Calculated properties

BEEF-vdW gives Pd4Cu (Fmmm) a calculated band gap of 0.00 eV. DFT-HSE06 gives ordered CdI0.5Cl2.5 (C2) a calculated band gap of 3.58 eV. HSE03 predicts that ordered AlAs0.2Sb0.8 (R3m) (-1.6% biaxial strain in the (0001) plane) has a calculated band gap of 0.99 eV. TASK gives PdPbS4 (C2/m) (on the lattice of PdSnS4) a calculated band gap of 0.60 eV. DFT-PBEsol gives Hf2N2S (P-3m1) (+0.75% uniaxial strain along [0001]) a calculated band gap of 0.86 eV. DFT-HSE06 gives TlSbF6 (C2/m) (-1% biaxial strain in the (001) plane) a calculated band gap of 5.35 eV. vdW-DF3-opt2 predicts that YScAg2 (Fm-3m) has a calculated band gap of 0.00 eV. r2SCAN+D3(BJ) gives 1T-GeS2 a calculated band gap of 0.96 eV. Measurements on GeS2 (amorphous, glass) find an optical gap of 3.2 eV (approximate). LAK gives TiNiCuSi2 (I-4m2) (on the lattice of ZrNiCuSi2) a calculated band gap of 0.00 eV. HSE03 predicts that Y3GaSe2 (Immm) (+2% biaxial strain in the (001) plane, other dimensions held) has a calculated band gap of 0.00 eV. DFT-HSE06 gives AgGaTe2 (R-3m) (on the lattice of InGaTe2) a calculated band gap of 0.00 eV. Measurements on unstrained AgGaTe2 (I-42d) find a band gap of 1.32 eV. DFT-HSE06 gives Na6TePo2 (Immm) a calculated band gap of 2.20 eV.